Simulation summary

[MACE-MPA-0 (machine-learned potential)] ordered InP0.5Sb0.5 in P3m1, #156 (remark: without LO-TO splitting): highest Γ-point phonon frequency = 314 cm-1
[HSE06] TaPt3Zn2 in P4/mmm, #123: calculated band gap = 0.00 eV
[r2SCAN+D3(BJ)] Hf2SnGeO8 in C222 (remark: doubtful: it includes the strain energy of another functional's geometry): formation energy per atom = -2.75 eV/atom
[GGA-PBEsol] Ni4AuGa3 in P4/mmm, #123: single-crystal elastic constant C33 = 205.8 GPa, single-crystal elastic constant C44 = 84.88 GPa, VRH Poisson's ratio = 0.386, longitudinal wave velocity of the polycrystalline aggregate = 4.736 km s⁻¹, shear sound speed (polycrystalline) = 2.044 km s⁻¹, Debye temperature from elastic wave velocities = 297.5 K
[PET-MAD-S 1.6 (machine-learned potential)] Sc4AuZn3 in P4/mmm, #123: modulus of rigidity (Hill average) = 40.54 GPa, Hill Young's modulus EH = 104.4 GPa, single-crystal elastic constant C11 = 146.8 GPa, single-crystal elastic constant C12 = 34.76 GPa, single-crystal elastic constant C13 = 64.85 GPa, single-crystal elastic constant C33 = 116.6 GPa
[HSE06] ordered In0.4Ga0.6As0.8Sb0.2 in Cm, #8, in the unit cell of In2Al3As4Sb: calculated minimum direct band gap = 0.629 eV
[GGA-PBEsol] Au2GeSb in R3m: incompressibility = 94 GPa
[MACE-MPA-0 (machine-learned potential)] Ag2Ga3 in P-3m1, #164: modulus of rigidity (Hill average) = 4.88 GPa, Hill Young's modulus EH = 14.25 GPa, single-crystal elastic constant C11 = 66.55 GPa, single-crystal elastic constant C12 = 55.30 GPa, single-crystal elastic constant C13 = 51.14 GPa, single-crystal elastic constant C33 = 74.33 GPa
[GGA-PBEsol] spinel ZnGa2O4 in Fd-3m, at 3 GPa: mean atomic volume = 10.2 Å³/atom
[LDA] fluorite-type cobalt disilicide, -2% uniaxial strain parallel to [111]: calculated band gap = 0.00 eV
[r²SCAN] Nb3Te4 in P63/m, #176: mean atomic volume = 26.5 Å³/atom; vs lab value: volume = 25.69 Å³/atom (diffraction)
[r2SCAN+D3(BJ)] MgTiTeO6 in P312, #149: mean atomic volume = 11.0 Å³/atom
[r²SCAN] Y3NiGa3Si2 in P-62m, #189: mass density = 5.833 g/cm³, average nearest-neighbor distance ⟨dNN⟩ = 2.681 Å, lattice parameter a = 6.851 Å, lattice parameter c = 4.137 Å, mean distance d_avg of the 9 nearest atoms from the Ni site = 2.664 Å
[GGA-PBEsol] Sr2Li2CoO2S2 in I4/mmm, #139: formation energy per atom = -1.77 eV/atom
[GGA-PBEsol] VTi2S3Se3 in P3m1, #156: mean density of states in a window of roughly ±0.2 eV centred on EF = 0.357 states/eV per atom, spin polarization P close to the Fermi level = 13.34 %, largest local spin magnetic moment μ_spin = 1.119 Bohr magnetons
[WC] MgZr3C in Pm-3m, #221 (remark: without LO-TO splitting): highest Γ-point phonon frequency = 581 cm-1
[GFN1-xTB (tight binding)] InGa5BAs7 in R3m, #160: mean atomic volume = 22.6 Å³/atom
[optB88-vdW] SnZr3STe7 in P3m1, #156, -3.6% isotropic strain within the (0001) plane: mean density of states in a window of roughly ±0.4 eV centred on EF = 0.396 states/eV per atom
[optB88-vdW] NaGeSb in P63mc, #186: mean atomic volume = 28.3 Å³/atom
[LDA] AlGa2NAs2 in Imm2, #44, +0.75% uniaxial strain parallel to [100]: mean atomic volume = 17.8 Å³/atom
[TASK] CaMgSe2 in P4/mmm, #123: hole effective mass (harmonic mean over directions) = 0.463 mₑ
[GGA-PBEsol] AcGaF6 in R-3m, at 12 GPa: lowest zone-center optical phonon frequency (negative if imaginary) = -111.2 cm-1
[r2SCAN+rVV10] Pb2Bi2STe4 in R3m: effective mass of electrons = 0.37 mₑ
[GGA-PBEsol] Pt4NiPd3Si4 in I-42m, #121: lattice parameter a = 5.201 Å, lattice parameter c = 12.34 Å, mass density = 12.64 g/cm³, average nearest-neighbor distance ⟨dNN⟩ = 2.347 Å